crystal & symmetry & case & theory & result & experiment \\
\hline
MgVO3 & Cmcm & - & TM & cell volume per atom 14 Å³/atom & MgVO3 (Cmmm): volume 13.88 Å³/atom (diffraction) \\
Hf3Zr3AuSb2 (10-10) & No. 189 & 20.0 Å film & PBEsol & computed VBM–CBM gap 0.0 eV & - \\